Simulation summary

Calculations on a lead-on-strontium substitution (Pb_Sr) in tetragonal Sr₂HfRuO₆ (I4/m, #87) (1-in-6 replacement) with GGA-PBEsol (remark: doubtful) yield a substitution energy of 4.29 eV.
With B3LYP, we obtain for a neutral zinc monovacancy (V_Zn) in orthorhombic ordered Mg₀.₇₅Zn₀.₂₅O (Cmmm, #65) (supercell of 32 atoms) a calculated electronic gap between occupied and empty levels of 0.000 eV, a net μ_spin per cell of 2 μB and a maximum local spin moment of 0.236 μB.
Calculations on a sheet of Sb2Te3 (R-3m) (2 layers) with HSE yield an ionisation energy of 4.82 eV.
Calculations on the (010) face of orthorhombic TiIrO₄ (Cmmm, #65) (slab thickness = 6.4 Å) with MACE-MPA-0 (machine-learned potential) yield a γ_surf of 0.57 J/m2.
Calculations on orthorhombic TaPt₃ (Pmmn, #59) with r²SCAN yield a unit-cell edge length a of 4.590 angstrom, a b of 5.571 angstrom, a lattice constant c of 4.894 angstrom, a density of 20.33 g/cm^3, a mean NN distance of 2.779 angstrom and a minimum interatomic distance of 2.774 angstrom. Experiment gives it a = 4.56, b = 5.538, c = 4.874 Å (diffraction, on the paper's own axes).
With LDA, we obtain for a slab model of the (100) surface of NiGe (approximately 8 Å thick, with Si on the outermost Ge sites) (remark: doubtful) a N(E) within ~0.2 eV of EF of 0.585 states/eV per atom.
Calculations on the (111) face of Cu3Au-type VPt₃ (slab thickness = 13.6 Å) with LDA (VWN) yield a N(E) within ~0.2 eV of EF of 1.216 states/eV per atom, a spin polarization near EF of 63.47 % and a maximum local spin moment of 1.272 μB.
With MACE-MPA-0 (machine-learned potential), we obtain for the (100) surface of AgCuAl (I4mm) (4.7 Å film) a γ_surf of 1.19 J/m2.
With GGA-PBEsol, we obtain for a molybdenum-on-tantalum substitution (Mo_Ta) (site 1 of 2) in monoclinic TiTa₄VC₄ (C2/m, #12) (with 25% molybdenum) a N(E) within ~0.4 eV of EF of 0.381 states/eV per atom.
Calculations on an aluminum-on-silicon substitution (Al_Si) (site 4 of 5) in monoclinic Ta₂W₂Ge₃Si₅ (Pm, #6) (with 10% aluminum) with r²SCAN yield a unit-cell edge length a of 4.683 angstrom, a b of 4.645 angstrom, a lattice constant c of 8.080 angstrom, a mean dopant–neighbour distance over the 10 closest atoms of 2.708 angstrom and a ΔV/V (per-atom volumes) of 0.723 %.
With PET-OMat-S+D3(BJ) (machine-learned potential), we obtain for rhombohedral BiSbSe₃ (R3m, #160) a C44 of 22.08 GPa, a highest phonon frequency at q = 0 for the cell used in the calculation of 196.3 cm-1 and a polycrystalline Poisson's ratio ν (Hill average) of 0.288.
With mBJ, we obtain for N substituting for O (site 2 of 2) in GeSiO4 (C2221) (12.5% N) (remark: doubtful) a calculated largest energy gap near the Fermi level of 4.968 eV.
With optB88-vdW, we obtain for a neutral Pt interstitial in PtPdGeSi (Pmc21) (32-atom cell, from the pure elements) (remark: doubtful: it includes the strain energy of another functional's geometry) a formation enthalpy of 2.14 eV.
With GGA-PBE, we obtain for a neutral aluminum monovacancy (V_Al) (next to 6 Al, 4 Ir and 4 Ni) in tetragonal IrPtNiAl₃ (P4mm, #99) (supercell of 24 atoms) a N(E) within ~0.4 eV of EF of 0.391 states/eV per atom.
With GGA-PBE, we obtain for the (010) face of monoclinic ordered Hf₀.₅Ti₀.₅O₂ (P2₁/m, #11) (slab thickness = 7.3 Å) a mean NN distance of 1.882 angstrom, a slab thickness d between the centres of the outermost atoms of 6.357 angstrom and a minimum interatomic distance of 1.804 angstrom.
Calculations on Tl3NSe2S (Cm) with r²SCAN yield a calculated VBM–CBM gap of 0.45 eV.
With LAK, we obtain for a neutral Cu vacancy in Pt2CuAl6 (P-3m1) (36-atom cell, from the pure elements) (remark: doubtful: it includes the strain energy of another functional's geometry) a formation enthalpy of 1.63 eV.
With r²SCAN, we obtain for orthorhombic Li₂La₂In₁₁Ga (Fmm2, #42) an atomic volume of 24.5 Å3/atom.
With GGA-PBEsol, we obtain for the (001) face of orthorhombic ordered Sn₀.₅Ge₀.₅ (Pmma, #51) (H-terminated 6.2 Å slab) a distance between the slab's top and bottom atomic planes, not counting H of 4.337 angstrom and a shortest distance between non-H atoms of 2.534 angstrom.
With GGA-PBEsol, we obtain for trigonal GaB₂As₃ (P3m1, #156) a N(E) within ~0.4 eV of EF of 0.116 states/eV per atom.
Calculations on a magnesium-on-manganese substitution (Mg_Mn) in tetragonal RbMnSb (P4/nmm, #129) (biaxially strained by -1.5% in the ordered crystal's own (001) plane, 1 out of 8) with BLYP yield a net μ_spin per cell of 5 μB and a maximum local spin moment of 3.881 μB.
Calculations on MgSiO3 (R3c) with GGA-PBEsol yield a unit-cell edge length a of 4.845 angstrom, a lattice constant c of 12.43 angstrom, a density of 3.958 g/cm^3, a mean NN distance of 1.812 angstrom and an average bond length from Si to its 6 closest atoms of 1.811 angstrom. As measured, MgSiO3 (enstatite, Pbca) has a density of 3.194 g/cm³ (298 K, X-ray diffraction).
Calculations on a nitrogen-on-oxygen substitution (N_O) (next to 2 Si and 1 Zn) in monoclinic ZnSiO₃ (C2/m, #12) (1-in-18 replacement) with GGA-PBE yield a unit-cell edge length a of 11.03 angstrom, a b of 2.816 angstrom, a lattice constant c of 7.611 angstrom, a mean dopant–neighbour distance over the 3 closest atoms of 1.869 angstrom and a ΔV/V (per-atom volumes) of 0.364 %.
Calculations on the (110) face of cubic MgAg₂Al (Fm3̄m, #225) (slab thickness = 9.2 Å) with rev-vdW-DF2 yield a N(E) within ~0.2 eV of EF of 0.347 states/eV per atom.